Computed values

[PBE] cubic Cs2RbYCl6 (space group Fm-3m, cubic): mean electron mass = 0.44 m_e
[PBE+SOC] trigonal TaMoN2 (space group P-3m1, trigonal): density of states within about 0.2 eV of the Fermi level = 0.404 states/eV per atom
[r2SCAN] trigonal GeSi3C3Sn (space group P3m1, trigonal), +2% biaxial strain in the (0001) plane: density of states within about 0.4 eV of the Fermi level = 0.102 states/eV per atom
[HSE06@PBE] tetragonal Sn3MgO4 (space group P4mm, tetragonal): calculated smallest direct gap = 2.462 eV
[PBE] rhombohedral ordered PbZr0.5Hf0.5O3 (space group R3m, rhombohedral): lowest optical phonon at the zone centre (negative if imaginary) = -64.03 cm⁻¹, mean electronic relative permittivity = 5.820, long-wavelength refractive index (mean over directions) = 2.413, birefringence (extraordinary less ordinary index) = -0.054
[PBEsol] cubic GeTe: volume = 25.6 Å³/atom; vs measured: volume 26.81 Å³/atom (diffraction)
[PBE+D3(BJ)] tetragonal Pd3Bi2AlCl2 (space group I-4m2, tetragonal), at 2 GPa: lattice constant a = 3.591 Å, lattice constant c = 25.96 Å, density = 8.284 g/cm³, mean distance to the nearest neighbour = 2.683 Å, shortest distance from Cl to its first shell of neighbours = 2.756 Å, longest distance from Cl to its first shell of neighbours = 2.756 Å
[PBEsol] hcp Ni (space group P63/mmc), at 4.5 GPa: volume = 10.2 Å³/atom; vs measured: Ni (Fm-3m) at ambient pressure: volume 10.94 Å³/atom (293 K, diffraction)
[r2SCAN] Cd4SnSiO8 (space group F-43m): volume = 12.9 Å³/atom
[SevenNet-l3i5 (machine-learned potential)] rock-salt HfB (space group Fm-3m) (remark: without LO-TO splitting): top optical phonon = 503 cm-1
[MACE-MPA-0 (machine-learned potential)] rhombohedral GaP (space group R-3m, rhombohedral), at 12 GPa: volume = 18.3 Å³/atom; vs measured: GaP (F-43m) at ambient pressure: volume 20.24 Å³/atom (diffraction)
[PBEsol] wurtzite ZnSe (space group P63mc, hexagonal), +0.75% biaxial strain in the (0001) plane (remark: doubtful): static permittivity = 10.1; vs measured: unstrained ZnSe (cubic, F-43m): static permittivity 9.1 (300 K)
[WC] rhombohedral Li4PCl (space group R-3m, rhombohedral) (remark: doubtful): hole mass (harmonic mean over directions) = 0.477 m_e
[PBE] tetragonal Sr2BiNbO6 (space group P4/mmm, tetragonal), at 5 GPa: density of states within about 0.2 eV of the Fermi level = 0.130 states/eV per atom
[PBE+D3(BJ)] rhombohedral Au2In3Sn (space group R3m, rhombohedral), +1.5% uniaxial strain along [1-100], other dimensions held: calculated band gap = 0.00 eV
[PBEsol] Sc4COCl4, free-standing 2D crystal: lattice constant a = 3.355 Å, lattice constant b = 5.815 Å, mean distance to the nearest neighbour = 2.374 Å, height between the outermost atoms = 5.730 Å